Calculated properties

Q: What does DFT (PBEsol) give for Pb4ZnS3Se2 in R3m (remark: without LO-TO splitting)?
A: The highest zone-center phonon is 236 cm⁻¹.

Task: estimate the DFT (PBEsol) result for KAlSbH in R3m (ε_biax = +1% in the (0001) plane).
Answer: lowest optical phonon at the zone centre (negative if imaginary) 82.89 cm⁻¹, mean electronic relative permittivity 7.139, long-wavelength refractive index (mean over directions) 2.672 and birefringence (extraordinary less ordinary index) -0.733

Q: What does DFT (r2SCAN) give for Hg5SSe4 in I-4m2?
A: The formation energy is -0.24 eV per atom.

Task: estimate the hybrid DFT (HSE06) result for HfRhPt in P6_3/mmc.
Answer: volume 16.2 Å³ per atom

Q: What does PET-OMAD-S+D3(BJ) (machine-learned potential) give for KNaCu2Se2 in P-3m1?
A: The elastic constant C44 is 23.07 GPa, the Poisson's ratio (Hill average) is 0.244, the longitudinal speed of sound in a polycrystal is 4.231 km/s, the transverse speed of sound in a polycrystal is 2.461 km/s and the elastic Debye temperature is 299.8 K.

Task: estimate the PET-OMat-S (machine-learned potential) result for β-zirconium monosilicide (+2.4% axial strain in the [010] direction).
Answer: volume 18.0 Å³ per atom
Experimentally, unstrained ZrSi (Cmcm) has a volume of 17.49 Å³/atom (diffraction).

Task: estimate the DFT (r2SCAN) result for HgSnAsSb in I212121.
Answer: formation energy 0.00 eV per atom

Q: What does DFT (r2SCAN) give for In7PAs6 in R3m (uniaxial strain ∥ [11-20]: +2%, transverse dimensions constant) (remark: doubtful: the gap is so narrow that the bands may be crossed or inverted)?
A: The computed smallest direct gap is 0.060 eV.

Q: What does rev-vdW-DF2 give for GaAlTeS in P3m1?
A: The lowest optical phonon at the zone centre (negative if imaginary) is 68.23 cm⁻¹.

Task: estimate the HISS result for MnAlSi in I4mm.
Answer: computed band gap 2.69 eV

Task: estimate the optB88-vdW result for alpha-TiAu.
Answer: computed band gap 0.00 eV

Q: What does PET-OMat-S (machine-learned potential) give for CsKH2S2 in Pm?
A: The volume is 29.0 Å³ per atom.